Computed values

When Sc3CuAl2 [#123] is calculated with r2SCAN-L, the average volume per atom is 18.4 Å^3/atom.
Experiment gives unstrained MgSiO3 (Pbca) a volume of 10.39 Å³/atom (diffraction). We ran DFT-r2SCAN on high-pressure clinoenstatite (MgSiO3) [#15] (-1.5% biaxial strain in the (001) plane) and found that its average volume per atom is 9.9 Å^3/atom.
We ran DFT-r2SCAN on BeHF [#24] and found that its average volume per atom is 10.4 Å^3/atom.
When Ba3MoO6 [#12] (-0.75% biaxial strain in the (001) plane) is calculated with HISS+SOC, the average volume per atom is 16.5 Å^3/atom.
When Cu2In2SeSTe2 [#5] is calculated with DFT-PBEsol, the average volume per atom is 25.8 Å^3/atom.
When Pd3FeZn2 [#123] is calculated with DFT (LDA), the average volume per atom is 13.2 Å^3/atom.
In the lab, Ta2O5 (Pmmm) shows a volume of 12.73 Å³/atom (diffraction). When Ta2O5 [C2/m] is calculated with DFT-PBEsol (remark: doubtful: a label or description may not fit the structure that was computed), the average volume per atom is 17.9 Å^3/atom.
When Hf4ZnCu [#123] is calculated with TM, the average volume per atom is 18.7 Å^3/atom.
Measurements on unstrained AlN (P63mc) find a volume of 10.43 Å³/atom (diffraction). When B1 AlN (-0.5% biaxial strain in the (111) plane) is calculated with MEAM (force field), the average volume per atom is 8.5 Å^3/atom.
Experiment gives unstrained CsPbCO3F (P-6m2) a volume of 18.35 Å³/atom (293 K, diffraction). When CsPbCO3F [#187] (+0.5% biaxial strain in the (0001) plane) is calculated with PBEsol+SOC, the average volume per atom is 17.9 Å^3/atom.
As measured, unstrained GeO2 (P3121) has a volume of 13.54 Å³/atom (298 K, diffraction). We ran DFT (LDA) on quartz-type GeO2 (-3% biaxial strain in the (0001) plane) and found that its average volume per atom is 12.0 Å^3/atom.
We ran DFT-r2SCAN on Mg6SeTe5 [#146] (+1% biaxial strain in the (10-10) plane) and found that its average volume per atom is 32.8 Å^3/atom.